Simulation summary

Formula	Space group	System	Method	Remark	Result	experimental value
Ru3As7P5	P1	+3% uniaxial strain along [010]	DFT (PBEsol)	doubtful	total (electronic + ionic) dielectric constant 26	-
CaZrO3	R-3	-	DFT (PBEsol)	-	volume 13 A^3/atom	CaZrO3 (Pm-3m): volume = 12.99 Å³/atom (diffraction)
BaSe2S	Cc	-	EV93	-	⟨ε∞⟩ 6.944; orientationally averaged refractive index in the long-wavelength limit 2.635	-
cubic perovskite strontium metasilicate	-	pressure: 5 GPa	DFT (PBEsol)	-	volume 10 A^3/atom	SrSiO3 (C2/c) at ambient pressure: volume = 14.92 Å³/atom (293 K, diffraction)
Ir4Cu3	R3	pressure: 5 GPa	SCAN+rVV10	-	density of states N(E) averaged over approximately EF ± 0.2 eV 0.876 states/eV per atom	-
Ba2Sr2P2O	I4/mmm	-	SCAN	-	hole effective mass (harmonic mean over directions) 0.358 mₑ	-
Cs2GeF2Cl4	I4/mmm	pressure: 1 GPa	r2SCAN meta-GGA	-	⟨ε∞⟩ 2.571; orientationally averaged refractive index in the long-wavelength limit 1.604; Δn (ne − no) -0.061	-
Sn2Se	P6_3/mmc	-	HSE06 hybrid DFT	-	formation energy from the elements 0.0 eV per atom	-
C2H3AgClN	P21/m	at 3 GPa	rVV10	without LO-TO splitting	ω_max(Γ) 3038 1/cm	-
BeCdGe2P4	I-4	-	DFT (PBEsol)	doubtful	total (electronic + ionic) dielectric constant 14	-
ordered Sn0.75Ge0.25O2	P-4m2	+2% equibiaxial strain in (110), other strain components zero	r²SCAN+D3(BJ)-ATM	-	E(ε) − E(0) 11.37 meV atom⁻¹; average in-plane stress (tensile positive) 6.865 GPa	-
K2NaLiTeSe	I212121	-	evGW0@r²SCAN	-	computed electronic band gap 4.0 eV	-